DFT results

formula & space group & case & experiment & functional & remark & result \\
\hline
Ga₄Br₇ & R3̄m & - & - & PET-MAD-S 1.6 (machine-learned potential) & without LO-TO splitting & highest optical phonon frequency at Γ 284 cm⁻¹ \\
Al₃VO₆ & R3 & ε_biax = -3% in the (0001) plane & - & GGA-PBEsol & - & net magnetization 0.2 μ_B/atom \\
MnBe₃ & Pm3̄m & - & - & GGA-PBEsol & - & unit-cell parameter a 3.225 angstrom; density 4.057 g/cm3; mean nearest-neighbour distance 2.281 angstrom \\
AlTa₃C₂ & P6₃/mmc & - & volume 13.32 Å³/atom (293 K, diffraction) & PET-OMAD-S (machine-learned potential) & - & mean atomic volume 13 Å³ per atom \\
GeSnC2 & R3m & +0.8% uniaxial strain along [0001] & - & GGA-PBE & - & unit-cell parameter a 3.421 angstrom; c 17.68 angstrom; density 5.986 g/cm3; mean nearest-neighbour distance 1.844 angstrom; shortest bond length from Ge to its first coordination sphere 2.101 angstrom; distance from Ge to its farthest first-shell neighbor 2.101 angstrom \\
TiTaGe₂Si₂ & F222 & - & - & GGA-PBEsol & - & density of electronic states g(E) within roughly 0.2 eV on either side of the Fermi level 0.300 states/eV per atom \\
SnGeSi2O8 & P3 & - & - & r²SCAN & - & mean atomic volume 18 Å³ per atom \\
B₂NAs & P6̄m2 & - & - & rev-vdW-DF2 & - & E_form 0.7 eV/atom \\
Ti₃Hf₃N₄O₆ & Cm & - & - & r²SCAN & - & shortest bond length from Hf to its first coordination sphere 2.019 angstrom; distance from Hf to its farthest first-shell neighbor 2.207 angstrom \\
AgAlC2O6 & R-3 & - & - & MACE-MPA-0 (machine-learned potential) & - & wavenumber of the lowest-lying optical phonon at the Brillouin zone centre (negative if imaginary) 84.08 cm⁻¹ \\
ZrHf₂CN & R3m & ε_biax = -0.5% in the (0001) plane & - & GGA-PBEsol & - & density of electronic states g(E) within roughly 0.2 eV on either side of the Fermi level 0.713 states/eV per atom; strain energy 0.797 meV per atom; mean in-plane stress σ_∥ (positive = tensile) -1.836 GPa \\
Si₂CN₄ & Aea2 & ε_biax = +1.2% in the (001) plane & - & MACE-MPA-0 (machine-learned potential) & - & mean atomic volume 14 Å³ per atom \\
MoTi₂Hf₃N₆ & Pm & ε_biax = -1.6% in the (010) plane & - & MACE-MPA-0 (machine-learned potential) & - & strain energy 7.260 meV per atom; mean in-plane stress σ_∥ (positive = tensile) -6.927 GPa \\
MgAl2SiO6 & P-3m1 & +1.5% biaxial strain in the (0001) plane & - & LDA (VWN) & - & average electron effective mass 0.45 mₑ \\
CsCuO & Cmcm & - & - & GGA-PBEsol & - & calculated E_gap 1.1 eV \\
W₄S₅Se₃ & Pm & Pm ordered phase, 55% dissimilar pairs & - & HSE & - & calculated direct band gap 1.772 eV \\
In3GaS4 & Pm & - & - & PBE+D3(BJ) & - & harmonic average of the effective mass of holes over crystal directions 0.283 mₑ; Voigt–Reuss–Hill shear modulus 17.98 GPa; aggregate Young's modulus Y (VRH) 45.13 GPa; ν (Hill average) 0.255 \\
TaAlO₄ & Cm & constrained to the VTaO₄ lattice & - & HSE03 & - & calculated direct band gap 4.582 eV \\
In₂GaN₃ & P3̄m1 & constrained to the AlIn₂N₃ lattice & - & GGA-PBE & doubtful & average electron effective mass 0.09 mₑ \\
ferruccite (NaBF₄) & - & ε_biax = -1% in the (001) plane & unstrained NaBF4 (Cmcm): refractive index 1.3068 (at 589 nm, greatest principal value, optical mineralogy) & GGA-PBE & - & wavenumber of the lowest-lying optical phonon at the Brillouin zone centre (negative if imaginary) 47.29 cm⁻¹; average electronic part of the relative permittivity 1.758; mean long-wavelength refractive index 1.326 \\
WTeMo₂O₁₂ & Cm & ε_biax = -0.5% in the (001) plane & - & optB88-vdW & doubtful: the gap is so narrow that the bands may be inverted & average electron effective mass 1.52 mₑ \\
Zr₂InCsO₆ & P4/mmm & - & - & r²SCAN & - & calculated direct band gap 0.786 eV \\
MoNiP₂ & P6₃/mmc & - & - & GGA-PBEsol & - & density of electronic states g(E) within roughly 0.2 eV on either side of the Fermi level 0.309 states/eV per atom \\
Zn₂SiGeN₄ & Pc & ε_biax = +1% in the (001) plane & - & MACE-MPA-0 (machine-learned potential) & - & mean atomic volume 11 Å³ per atom \\